Compound; Symmetry; System; Method; Remark; ω_max(Γ) [cm⁻¹]; measured
Li2TaNbO6; Amm2; at 10 GPa; DFT-PBEsol; without LO-TO splitting; 942; -
orthorhombic intermetallic ScVW; Imma; -; PET-OMat-S (machine-learned potential); without LO-TO splitting; 256; -
Mg2AsCl; P3m1; +2.4% biaxial strain in the (0001) plane, other dimensions held; DFT-PBEsol; without LO-TO splitting; 320; -
Be2RuPt; P4/mmm; -; DFT-PBE; "doubtful; without LO-TO splitting"; 839; -
rock salt NaCl; -; -; DFT-PBE; without LO-TO splitting; 152; NaCl (Fm-3m): highest zone-centre phonon 164 cm⁻¹ (film, far-infrared transmission)
orthorhombic Ag5PS4; Cmc2_1; -; MACE-MPA-0 (machine-learned potential); without LO-TO splitting; 396; -
tetragonal PbSnO2 (lead tin oxide); P4mm; -; optB88-vdW; without LO-TO splitting; 404; -
tetragonal MgZnO2 (magnesium zinc oxide); P4mm; -; DFT-PBEsol; without LO-TO splitting; 613; -
trigonal ScInN2 (scandium indium nitride); P3m1; -; revPBE+D3(BJ)-ATM; without LO-TO splitting; 565; -
rhombohedral SrHfP2 (strontium hafnium phosphide); R-3m; -; DFT-PBEsol; without LO-TO splitting; 326; -
CsCl-type CsBr; Pm-3m; -1.2% biaxial strain in the (110) plane; DFT (LDA); without LO-TO splitting; 93; unstrained CsBr (Pm-3m): highest zone-centre phonon 76.39 cm⁻¹ (measured phonon dispersion)
rhombohedral Ge5Si9; R3m; -; PET-MAD-S 1.6 (machine-learned potential); without LO-TO splitting; 492; -
cubic Al3GaN4 (aluminum gallium nitride); Pm-3m; pressurized to 4 GPa; PET-OMat-S (machine-learned potential); without LO-TO splitting; 672; -
Mg2SSe; R3m; -; DFT-PBEsol; without LO-TO splitting; 382; -
rhombohedral Al2PAs; R3m; -; DFT (LDA); without LO-TO splitting; 422; -
IrSi; P213; +1% uniaxial strain along [001], other dimensions held; DFT-PBEsol; without LO-TO splitting; 354; -
fluorite-type Al2Pt; -; (001) biaxial strain, ε∥ = +2%, ε⊥ = 0; DFT-PBEsol; without LO-TO splitting; 294; -
SnSb2Te4; -; sheet, +1.2% biaxial strain in its plane; PET-OMAD-S (machine-learned potential); without LO-TO splitting; 158; -
rhombohedral GeSi7C8; R3m; -; SevenNet-0 (machine-learned potential); without LO-TO splitting; 839; -
tetragonal intermetallic NbBi; I4_1md; (001) biaxial strain, ε = -0.8%; DFT-PBE; without LO-TO splitting; 203; -
D019 Al3Y; P6_3/mmc; -; DFT (r2SCAN); without LO-TO splitting; 342; -
monoclinic Nb3WO8 (niobium tungsten oxide); C2/m; -; PET-OMat-S (machine-learned potential); without LO-TO splitting; 684; -
monoclinic ScSbSTe2; Pm; -; MACE-MPA-0 (machine-learned potential); without LO-TO splitting; 280; -
tetragonal Pt3Ni3Sb2 (platinum nickel antimonide); P-4m2; -; PET-OMat-S (machine-learned potential); without LO-TO splitting; 193; -